DFT results

According to PET-MAD-S 1.6+D3(BJ) (machine-learned potential), Se2Cl in C2/m has a mean atomic volume of 25.9 Å^3/atom.
According to DFT-HSE06, BaCl2N4Sr3 in P1 has a formation energy per atom of -1.17 eV atom⁻¹.
At the DFT-r2SCAN level, CoNb4 in Fmmm shows a DOS near E_F (about ±0.2 eV) of 1.138 states/eV per atom.
At the optB88-vdW level, Co4Ti3Al in Im-3m shows a DOS near E_F (about ±0.2 eV) of 0.925 states/eV per atom, a spin polarization near the Fermi level of 20.17 % and a largest local spin magnetic moment μ_spin of 0.496 Bohr magnetons.
At the Stillinger-Weber (force field) level, Cd3Hg2SeTe4 in R3m (-2.4% biaxial strain in the (10-10) plane, other dimensions held) shows a strain energy per atom of 12.42 meV/atom and a mean biaxial stress (tension positive) of -2.660 GPa.
According to DFT-r2SCAN, AlCo2Si2 in P-3m1 has a mean atomic volume of 12.0 Å^3/atom.
At the PET-OMat-S (machine-learned potential) level, IrSnTe in P21/c shows a lowest zone-centre optic mode frequency (negative when imaginary) of 63.87 cm^-1.
At the DFT-HSE06 level, AsIn4NPSb in Cm shows a ΔE_mix vs. Cm In4NP2As and Cm In4NSb2As of -5.860 meV/atom.
According to optPBE-vdW, CoHO2 in Cmc21 has a formation energy per atom of -1.18 eV atom⁻¹.
According to TPSS, In4Rh3 in Cmmm has a DOS near E_F (about ±0.2 eV) of 0.479 states/eV per atom.
According to DFT (LDA), AuCa2Zn3 in R-3m has a DOS near E_F (about ±0.2 eV) of 0.507 states/eV per atom.
At the DFT-HSE06 level, SrCaYAgSe4 in P2/m shows a formation energy per atom of -1.79 eV atom⁻¹.
According to DFT (LDA), B3Ca5FO9 in Cm has a calculated energy gap of 4.09 eV.
According to DFT-r2SCAN, Al5N2P2As in Imm2 has a static ε_r of 11.3.
According to DFT-HSE06, AgGa4InS4Se4 in P-42m has a formation energy per atom of -0.67 eV atom⁻¹.
According to mTASK, CGaLi in F-43m has a harmonic mean of the directional hole effective masses of 0.253 m_0.
According to PBEsol+SOC, Co4Fe in R-3m has a DOS near E_F (about ±0.2 eV) of 1.089 states/eV per atom, a largest local spin magnetic moment μ_spin of 2.441 Bohr magnetons and a magnitude of the largest atomic orbital magnetic moment of 0.076 Bohr magnetons.
At the r²SCAN+D3(BJ) level, ReS3SeTi in P3m1 shows a D_calc of 6.010 g/cm^3, an average distance from each atom to its closest neighbor of 2.426 Å, an a-axis length of 3.310 Å, a c lattice constant of 11.91 Å and a mean distance d_avg of the 6 nearest atoms from the Re site of 2.449 Å.
At the DFT-r2SCAN level, AlAs3BGa in P3m1 (under an applied pressure of 10 GPa) (remark: without LO-TO splitting) shows a maximum zone-center phonon frequency (no LO-TO splitting) of 682 cm^-1.
At the PET-OMat-S (machine-learned potential) level, Au2Pd2Zn in I4/mmm shows a formation energy per atom of -0.31 eV atom⁻¹.
According to rVV10, MgSc2Se4 in R-3m (remark: without LO-TO splitting) has a maximum zone-center phonon frequency (no LO-TO splitting) of 342 cm^-1.
At the DFT-r2SCAN level, AlAs2In2Sb in I-4m2 (under an applied pressure of 6 GPa) shows an a-axis length of 4.207 Å, a c lattice constant of 17.71 Å, a D_calc of 5.597 g/cm^3, an average distance from each atom to its closest neighbor of 2.530 Å, a minimum first-shell distance around As of 2.436 Å and a distance from As to its farthest first-shell neighbor of 2.583 Å.
According to PET-OMAD-S (machine-learned potential), Hg4STe3 in R3m has a C44 of 9.88 GPa, a Poisson's ratio (Voigt–Reuss–Hill average) of 0.377, a longitudinal sound speed in the polycrystalline material of 2.714 km/s, an aggregate shear-wave velocity V_S of 1.207 km/s and a Debye temperature from elastic constants of 127.4 K.
At the DFT-PBEsol level, Al4SrY in I-4m2 shows a formation energy per atom of -0.26 eV atom⁻¹.
At the DFT-HSE06 level, L12 Rh3Ta in Pm-3m (+2.4% axial strain in the [001] direction) shows a mean atomic volume of 14.4 Å^3/atom. Measurements on unstrained Rh3Ta (Pm-3m) find a volume of 14.38 Å³/atom (diffraction).
At the PET-OMat-S (machine-learned potential) level, CaCu4La in Imm2 (keeping the CaLaAu4 lattice) (remark: without LO-TO splitting) shows a maximum zone-center phonon frequency (no LO-TO splitting) of 159 cm^-1.
According to MACE-MPA-0 (machine-learned potential), TaTiW2 in Imm2 has a lowest zone-centre optic mode frequency (negative when imaginary) of 126.1 cm^-1.
According to DFT-PBEsol, ZnTa2O6 in P42/mnm (-3% uniaxial strain along [001]) has a strain energy per atom of 9.244 meV/atom and a longitudinal stress in uniaxial tension (+) or compression (−) of -8.722 GPa.
According to r²SCAN+SOC, Al9NbTaTi in Fmm2 has a formation energy per atom of -0.43 eV atom⁻¹.
According to DFT-PBEsol, BaLa2O4 in Fd-3m has a formation energy per atom of -3.21 eV atom⁻¹.
At the HSEsol level, Pt3Se4Te2 in P3m1 (+0.8% axial strain in the [11-20] direction) shows a DOS near E_F (about ±0.2 eV) of 0.228 states/eV per atom.
According to PBEsol+DMFT, Ni3Rh in I4/mmm has a calculated energy gap of 0.00 eV.